Computed values

Calculations on RhCoLiSb in P4/nmm with r2SCAN yield a bulk modulus B_0 of 133 GPa.
Calculations on Ir4NiLa in Ima2 with r2SCAN yield a bulk modulus B_0 of 223 GPa.
With r2SCAN, we obtain for Be2Cu3Li in C2221 (non-spin-polarized) a bulk modulus B_0 of 108 GPa.
Calculations on CdTe in P6422 with r²SCAN+rVV10 yield a bulk modulus B_0 of 48 GPa. As measured, CdTe (cubic, F-43m) has a bulk modulus of 42.4 GPa (298 K).
With r2SCAN, we obtain for Zr5PbTe3Se in P3m1 a bulk modulus B_0 of 100 GPa.
Calculations on HfCuSi in Pnma with r2SCAN yield a bulk modulus B_0 of 165 GPa.
With r2SCAN, we obtain for ScRh6As4 in P-6m2 a bulk modulus B_0 of 198 GPa.
With r²SCAN+rVV10, we obtain for InKP2 in P21 a bulk modulus B_0 of 33 GPa.
With r2SCAN, we obtain for W3Ba2Na2O12 in P1 a bulk modulus B_0 of 34 GPa.
Calculations on PtEuSi2 in Cmcm with r2SCAN yield a bulk modulus B_0 of 109 GPa.
With PBE, we obtain for SmN in Fm-3m a bulk modulus B_0 of 147 GPa.
Calculations on NbO-type MoN with PBE yield a bulk modulus B_0 of 313 GPa. Measurements on MoN (hexagonal delta, P63mc) find a bulk modulus of 335 GPa (powder, synchrotron XRD in diamond-anvil cell).
Calculations on Ba2MgO3 in Cmc21 with r2SCAN yield a bulk modulus B_0 of 68 GPa.
Calculations on CaTl4Te3 in I4/mcm with r²SCAN+rVV10 yield a bulk modulus B_0 of 33 GPa.
With r2SCAN, we obtain for Be4ZnO5 in I-4 a bulk modulus B_0 of 206 GPa.
With r²SCAN+rVV10, we obtain for KLaC2O6 in R-3 a bulk modulus B_0 of 42 GPa.
Calculations on ThSeS in P21/c with r²SCAN+rVV10 yield a bulk modulus B_0 of 53 GPa.
Calculations on Au3CuNaK in R3m with r2SCAN yield a bulk modulus B_0 of 70 GPa.
With r2SCAN, we obtain for Mo2Nb2GdH4 in I4/mmm a bulk modulus B_0 of 169 GPa.
With r²SCAN+rVV10, we obtain for pyrite-type Bi2Pt in Pa-3 a bulk modulus B_0 of 98 GPa.
Calculations on NiTa in Pm-3m with r2SCAN yield a bulk modulus B_0 of 224 GPa.
With r2SCAN, we obtain for InPt2Sc in P63/mmc a bulk modulus B_0 of 151 GPa.
Calculations on Ir6NiY2 in R-3m with r2SCAN yield a bulk modulus B_0 of 229 GPa.
With r²SCAN+rVV10, we obtain for Ca2Y2Sn2O in I4/mmm a bulk modulus B_0 of 69 GPa.
With r2SCAN, we obtain for Mo2HfN in P4/nmm a bulk modulus B_0 of 265 GPa.
With r2SCAN, we obtain for GaTaFe2 in Fm-3m a bulk modulus B_0 of 160 GPa.
With r2SCAN, we obtain for OsSc3C4 in Immm a bulk modulus B_0 of 203 GPa.
With r2SCAN, we obtain for Ta3Ti3Si2B in P-62m (non-spin-polarized) a bulk modulus B_0 of 187 GPa.
With r2SCAN, we obtain for TiMgCu2O4 in C2/m a bulk modulus B_0 of 144 GPa.
Calculations on Ti2TcPt in Fm-3m with r2SCAN yield a bulk modulus B_0 of 217 GPa.
Calculations on GaEu2Ge3 in P-3m1 with r2SCAN yield a bulk modulus B_0 of 56 GPa.
With r2SCAN, we obtain for SnPd2Lu in Fm-3m a bulk modulus B_0 of 128 GPa.